Computed values

Crystal & Space group & Functional & K$_{0}$ [GPa] & observed \\
\hline
GaBaC$_{3}$ & No. 191 & r²SCAN & 101 & - \\
ReTa$_{3}$C$_{2}$ & No. 99 & r²SCAN & 296 & - \\
Al$_{2}$GaP$_{3}$ & No. 160 & r2SCAN+rVV10 & 91 & - \\
Rh$_{3}$Ni$_{3}$MgP$_{4}$ & No. 187 & r²SCAN & 203 & - \\
Nd$_{3}$Na$_{2}$Te$_{2}$Se$_{3}$ & No. 160 & r²SCAN & 39 & - \\
Ti$_{3}$AlN$_{2}$ MAX phase & - & r²SCAN & 194 & - \\
Rh$_{2}$GaFeO$_{6}$ & No. 7 & r2SCAN+U & 240 & - \\
Fe$_{3}$CsTe$_{3}$ & No. 147 & r²SCAN & 18 & - \\
BiFeO$_{3}$ (bismuth ferrite) & No. 8 & r2SCAN+U & 78 & BiFeO3 (R3c): bulk modulus = 100 GPa (powder, synchrotron XRD in a diamond anvil cell at room temperature) \\
Rh$_{2}$MgSe$_{4}$ & No. 227 & r2SCAN+rVV10 & 92 & - \\
VFe6Co & I4/mmm & r²SCAN & 174 & - \\
Al$_{4}$Co$_{2}$O$_{9}$ & No. 165 & r²SCAN & 260 & - \\
Sc2Pt2GeTe & I-42d & r²SCAN & 115 & - \\
Sr4TiNb3O12 & Im-3m & r²SCAN & 188 & - \\
V$_{5}$S$_{8}$ (pentavanadium octasulfide) & No. 12 & r²SCAN & 53 & - \\
GaAl2N3 & Pnnm & r²SCAN & 201 & - \\
Cd$_{2}$Si$_{3}$Se$_{7}$S & No. 8 & r²SCAN & 19 & - \\
Co8Ir & I4/mmm & r²SCAN & 213 & - \\
LaPt4Ag & F-43m & r²SCAN & 170 & - \\
In$_{4}$Pt$_{2}$Y$_{5}$ & No. 55 & r²SCAN & 76 & - \\
monazite-type calcium sulfate & - & r2SCAN+rVV10 & 68 & CaSO4 (anhydrite, Cmcm): bulk modulus = 54.38 GPa (298 K) \\
W$_{24}$HfO$_{50}$ & No. 143 & r²SCAN & 248 & - \\
IrOsRe$_{8}$ & No. 38 & r²SCAN & 396 & - \\
Hf2TiTc & Fm-3m & PBEsol & 148 & - \\
Ga$_{3}$Ir$_{3}$NbTa$_{2}$Li$_{3}$ & No. 156 & r2SCAN+rVV10 & 194 & - \\
CrNdGeO$_{5}$ & No. 55 & r²SCAN & 187 & - \\
W$_{3}$Ta$_{2}$OsGa$_{2}$Mg$_{2}$Sr$_{2}$Ba$_{8}$O$_{30}$ & No. 71 & r2SCAN+U & 157 & - \\
SbBO$_{3}$ & No. 167 & r²SCAN & 136 & - \\
AlB2-type manganese diboride & No. 191 & r²SCAN & 196 & bulk modulus = 169.9 GPa (powder, X-ray diffraction in a diamond anvil cell) \\
BiSnAg$_{2}$CaLi & No. 115 & r²SCAN & 48 & - \\
V$_{2}$ThSrO$_{8}$ & No. 14 & r2SCAN+U & 124 & - \\
K$_{3}$V$_{5}$O$_{14}$ (potassium pentavanadate) & No. 2 & r2SCAN+rVV10 & 22 & - \\